Formula, Symmetry, Case, measured, Functional, Remark, Result
monoclinic CdZn5SSe5, Cm, +2.4% shear strain between [001] and [010], -, DD-r2SCANH, -, theoretical smallest direct gap 2.798 eV
rhombohedral ordered In0.5Ga0.5N, R-3m, +0.8% biaxial strain in the (10-10) plane, -, r2SCAN, -, lattice constant a 3.135 Å; lattice constant c 15.60 Å; density 7.919 g/cm³; mean distance to the nearest neighbour 2.174 Å; shortest distance from In to its first shell of neighbours 2.306 Å; longest distance from In to its first shell of neighbours 2.306 Å
Al6BP7, R3m, -, -, HSE06, doubtful: it includes the strain energy of another functional's geometry, formation energy -0.57 eV per atom
orthorhombic Cs2CaTe2, Ibam, -, -, r2SCAN+D3(BJ)-ATM, -, theoretical band gap 2.79 eV
pyrite-type RuTe2, -, at 1 GPa, "RuTe2 (Pa-3) at ambient pressure: band gap = 0.39 eV (single crystal, optical absorption)", EV93, -, theoretical band gap 0.21 eV
tetragonal TiZr2Si2, P4/mbm, -, -, PET-MAD-S 1.6 (machine-learned potential), -, shear modulus (Hill average) 88.10 GPa; Young's modulus (Hill average) 212.8 GPa; elastic constant C11 236.7 GPa; elastic constant C12 60.83 GPa; elastic constant C13 76.21 GPa; elastic constant C33 192.8 GPa
tetragonal ordered Mg0.5Cd0.5S, P-4m2, -, -, AM05, -, volume 24.3 Å³ per atom
InAl2N3, Imm2, +0.5% biaxial strain in the (010) plane, -, vdW-DF-cx, -, volume 12.1 Å³ per atom
tetragonal Zr4CuPdAs6, I-42m, -, -, HISS, -, volume 18.4 Å³ per atom
Ti6AlSb2, P-62m, -, -, BLYP, doubtful: it includes the strain energy of another functional's geometry, formation energy -0.32 eV per atom
rhombohedral ordered Cd0.75Hg0.25Te, R3m, at 2 GPa, -, PET-MAD-S 1.6 (machine-learned potential), without LO-TO splitting, highest zone-center phonon frequency 166 cm⁻¹
ScHfNbO6, P-31c, -, -, SevenNet-0 (machine-learned potential), without LO-TO splitting, highest zone-center phonon frequency 675 cm⁻¹
cubic Ba2AgAs, Fm-3m, -, -, r2SCAN, -, volume 32.4 Å³ per atom
HfNbTi2C4, P2/m, -, -, HSEsol+SOC, -, density of states within about 0.2 eV of the Fermi level 0.169 states/eV per atom
orthorhombic ZrSi2, Cmcm, -, "band gap = 0 eV (metallic, no gap)", HISS, -, theoretical band gap 0.00 eV
orthorhombic ordered Mg0.25Cd0.5Hg0.25Se, Pmm2, -, -, PET-OMAD-S+D3(BJ) (machine-learned potential), without LO-TO splitting, highest zone-center phonon frequency 293 cm⁻¹
orthorhombic ordered Mg0.5Cd0.5Cu2O3, Pmm2, -, -, PBEsol, doubtful, lattice constant c 3.334 Å; mean distance to the nearest neighbour 1.929 Å
orthorhombic Fe2InB2, Cmmm, -, -, r2SCAN, -, net magnetic moment 0.00 μB per atom
monoclinic HfMo2O8, C2/c, -2% biaxial strain in the (001) plane, -, r2SCAN, without LO-TO splitting, highest zone-center phonon frequency 1027 cm⁻¹
BiCuSeO, P4/nmm, -1.5% biaxial strain in the (001) plane, -, r2SCAN, -, lowest optical phonon at the zone centre (negative if imaginary) 48.74 cm⁻¹
NbPtCu, P-6m2, -, -, optB88-vdW, -, "density of states within about 0.2 eV of the Fermi level 0.716 states/eV per atom; mean Fermi velocity 4.764 10⁵ m/s; Drude plasma energy (mean over directions) 5.983 eV; Drude plasma energy (in the basal plane) 5.625 eV; Drude plasma energy (along c) 6.641 eV; resistivity times mean free path, ρλ (mean over directions) 7.722 10⁻¹⁶ Ω m²"
orthorhombic B5N4P, Imm2, -, -, GFN1-xTB (tight binding), without LO-TO splitting, highest zone-center phonon frequency 1081 cm⁻¹
tetragonal CoPd2Al3, P4/mmm, -, -, r2SCAN, -, volume 13.3 Å³ per atom
tetragonal In2SnSe, I-42d, -, -, BEEF-vdW, -, volume 35.7 Å³ per atom
rhombohedral ordered Ga0.75Al0.25P0.75Sb0.25, R3m, -, -, PBEsol, -, hole mass (harmonic mean over directions) 0.178 m_e; shear modulus (Hill average) 43.71 GPa; Young's modulus (Hill average) 109.6 GPa; elastic constant C11 140.6 GPa; elastic constant C12 46.50 GPa; elastic constant C13 36.67 GPa
cubic Mg6HfO8, Fm-3m, -, -, LDA+U, -, volume 10.1 Å³ per atom
KLi2Sb, Amm2, -, -, r2SCAN, -, formation energy -0.65 eV per atom
tetragonal ordered In0.25Al0.75P, P-4m2, at 2 GPa, -, PET-OMat-S+D3(BJ) (machine-learned potential), -, mean lattice thermal conductivity at 300 K 26.20 W/(m K); lattice thermal conductivity across the c axis at 300 K 31.48 W/(m K); lattice thermal conductivity along the c axis at 300 K 15.64 W/(m K); mean lattice thermal conductivity at 300 K with a single isotope of each element 26.25 W/(m K)
α-PbO2, Pbcn, -, volume = 13.49 Å³/atom (diffraction), MACE-MPA-0 (machine-learned potential), -, volume 14.4 Å³ per atom
monoclinic BaHfBi2O8, C2/m, -, -, PBEsol, -, theoretical smallest direct gap 0.437 eV
orthorhombic ordered In0.6Al0.4P0.8Sb0.2, Imm2, -0.8% uniaxial strain along [100], -, r2SCAN, without LO-TO splitting, highest zone-center phonon frequency 414 cm⁻¹
orthorhombic Ti2In, Cmcm, -, -, PET-MAD-S 1.6 (machine-learned potential), -, formation energy -0.20 eV per atom